First-principles data

[PBEsol] BaNbO6Sb (P312, No. 149): cell volume per atom = 16 A^3/atom
[SevenNet-l3i5+D3(BJ) (machine-learned potential)] alpha-MgNa2Pb: cell volume per atom = 28 A^3/atom; vs lab value: volume = 28.75 Å³/atom (293 K, diffraction)
[PBE+D3] As2GaIn4Sb3 (Cm, No. 8): cell volume per atom = 32 A^3/atom
[MACE-MPA-0 (machine-learned potential)] BiGe2Sc3Se4Te4 (Pmm2, No. 25): cell volume per atom = 28 A^3/atom